DFT results

According to WC, B1 InN (-2.4% biaxial strain in the (001) plane, other dimensions held) (remark: without LO-TO splitting) has a highest zone-center phonon of 356 cm-1. Experimentally, InN (F-43m) has a highest zone-centre phonon of 457 cm⁻¹ (film, Raman scattering). According to DFT-HSE06, Hf2Ti2IrCu (space group #123) (remark: without LO-TO splitting) has a highest zone-center phonon of 338 cm-1. At the PET-OMat-S (machine-learned potential) level, MgCuP (space group #129) (remark: without LO-TO splitting) shows a highest zone-center phonon of 347 cm-1. At the MACE-MPA-0 (machine-learned potential) level, Sr4Ti4O11 (space group #38) (remark: without LO-TO splitting) shows a highest zone-center phonon of 684 cm-1.